Calculations on ordered RuP0.5Sb0.5 (Pmn21) with DFT (PBE) yield an average volume per atom of 15.9 Å³ per atom.
Calculations on ordered W0.5Mo0.5Te2 (Pmma) with rev-vdW-DF2 yield an average volume per atom of 25.4 Å³ per atom.
With PET-OMat-S (machine-learned potential), we obtain for cubic Na3SbSe4 (I-43m) an average volume per atom of 27.0 Å³ per atom. As measured, it has a volume of 26.38 Å³/atom (diffraction).
With DFT (LDA), we obtain for the cadmium zinc oxide CdZn5O6 (P3m1) an average volume per atom of 11.9 Å³ per atom.